Simulation summary

Calculations on InKCs2Br4 (space group P2/m, No. 10) (at 4.5 GPa) with PET-OMAD-S (machine-learned potential) yield a volume per atom of 33.1 Å^3/atom. With DFT-PBEsol, we obtain for Zn2Ir4TaHf (space group P4/mmm, No. 123) a volume per atom of 15.0 Å^3/atom. With TM, we obtain for K2NaCl3 (space group I4/mmm, No. 139) a volume per atom of 27.7 Å^3/atom. With DFT (LDA), we obtain for ordered Mg0.5Zn0.5O (space group P4/mmm, No. 123) (+1% uniaxial strain along [110]) a volume per atom of 9.3 Å^3/atom. With N12, we obtain for Ga3P2Sb (space group I-4m2, No. 119) (at 3 GPa) a volume per atom of 21.6 Å^3/atom. Experimentally, unstrained CoB (Pnma) has a volume of 7.86 Å³/atom (diffraction). With DFT-HSE06, we obtain for CoB (space group Pnma, No. 62) (-1.6% biaxial strain in the (001) plane) a volume per atom of 7.3 Å^3/atom. Calculations on TiAuAgCs2S4 (space group C222, No. 21) with DFT-HSE06 yield a volume per atom of 28.4 Å^3/atom. Calculations on AlNiRuMo (space group F-43m, No. 216) with DFT-HSE06 (remark: doubtful) yield a volume per atom of 13.6 Å^3/atom.